Calculated properties

[PBEsol] cubic LiMgIrSn (space group F-43m): elastic stiffness constant C44 = 81.56 GPa, unscreened plasma energy averaged over polarisation directions = 6.533 eV, ρ_0λ averaged over transport directions = 9.504 10⁻¹⁶ Ω m², Poisson's ratio from the Hill-averaged bulk and shear moduli = 0.304, longitudinal acoustic velocity (polycrystalline average) = 4.470 km/s, transverse wave speed c_T in a polycrystalline solid = 2.372 km/s
[LDA] tetragonal Hf2NiAu (space group P4mm), same cell size and shape as Ti2NiAu: mean density of states in a window of roughly ±0.2 eV centred on E_F = 0.525 states/eV per atom, mean Fermi velocity ⟨v_F⟩ = 4.378 10⁵ m/s
[PET-OMat-S+D3(BJ) (machine-learned potential)] InAl2As3 (space group Imm2), at 4 GPa: volume = 23 Å^3/atom
[LDA] alpha-oxygen (O), at p = 6 GPa: highest spin moment of any atom = 0.582 μ_B
[LDA] tetragonal TaNi6Sn (space group P4/mmm): mean density of states in a window of roughly ±0.2 eV centred on E_F = 0.584 states/eV per atom
[PBEsol] Mg3ZnSe4 (space group Amm2), +2% biaxial strain in the (010) plane, other dimensions held: minimum optical phonon frequency ω_min at the Γ point (imaginary modes negative) = 31.23 cm^-1, mean high-frequency relative permittivity = 5.099, zero-frequency electronic refractive index (directional average) = 2.258
[HSEsol] rhombohedral BaCrF6 (space group R-3m): net magnetic moment μ = 0.2 μB per atom
[r2SCAN] tetragonal Ti2CuPb (space group P4/mmm): mean density of states in a window of roughly ±0.2 eV centred on E_F = 0.943 states/eV per atom, mean Fermi velocity ⟨v_F⟩ = 3.203 10⁵ m/s
[LDA] monoclinic Al2Te2BrI (space group Cm): ΔH_f = -0.8 eV/atom
[PBEsol] Rb2VCl3F (space group Immm), +0.8% uniaxial strain along [001] (remark: not the ground state): minimum optical phonon frequency ω_min at the Γ point (imaginary modes negative) = 45.93 cm^-1
[r2SCAN] monoclinic SrY2F8 (space group C2/m), under uniaxial strain of -1.5% in the [001] direction: length of lattice vector a = 6.904 Å, lattice constant b = 10.28 Å, c-axis lattice parameter = 4.141 Å, density = 4.817 g/cm3, mean distance to the closest neighbouring atom = 2.272 Å, distance from strontium to the closest atom in its first coordination shell = 2.535 Å
[r2SCAN] monoclinic Ba3Hf2TiP6 (space group C2/m): mean density of states in a window of roughly ±0.4 eV centred on E_F = 0.193 states/eV per atom, ω_max(Γ) of the simulation cell = 322.5 cm^-1, mixing enthalpy with respect to R-3m BaTiP2 and R-3m BaHfP2 = 7.771 meV/atom
[PBEsol] cubic In3GaN4 (space group P-43m): volume = 14 Å^3/atom
[MACE-MPA-0 (machine-learned potential)] monoclinic Pd2P4S11O (space group P2): θ_D from the mean sound velocity = 228.6 K
[HSE06+D3(BJ)] monoclinic Hf2Te5Se (space group Pm): ΔH_f = -0.9 eV/atom
[r2SCAN] tetragonal Cd3SnSe4 (space group I-42m): minimum optical phonon frequency ω_min at the Γ point (imaginary modes negative) = 32.43 cm^-1
[r2SCAN] monoclinic MgCdHgSe3 (space group Cm): Se-site bond length averaged over the 4 nearest neighbours = 2.637 Å
[r2SCAN0] AlB2N3 (space group P3m1), at 3 GPa: theoretical minimum direct band gap = 6.894 eV
[r2SCAN] monoclinic Ba2InAl3 (space group Cm): mean density of states in a window of roughly ±0.2 eV centred on E_F = 0.118 states/eV per atom
[PET-OMat-S (machine-learned potential)] anatase titania: volume = 12 Å^3/atom; vs experiment: volume 11.37 Å³/atom (298 K, diffraction)
[PBEsol] rhombohedral Y2AsTe (space group R3m): θ_D from the mean sound velocity = 306.8 K
[PBEsol] tetragonal AgIn2PSe2 (space group I-4m2), -0.5% equibiaxial strain in (001): volume = 27 Å^3/atom
[HSE06] orthorhombic GaIn2AlN4 (space group Cmmm), same cell size and shape as ScIn2AlN4: theoretical minimum direct band gap = 1.442 eV
[PBEsol] monoclinic Ta2NbRu6Pt3 (space group C2/m) (remark: without LO-TO splitting): highest phonon wavenumber at q = 0 (without LO–TO splitting) = 237 cm^-1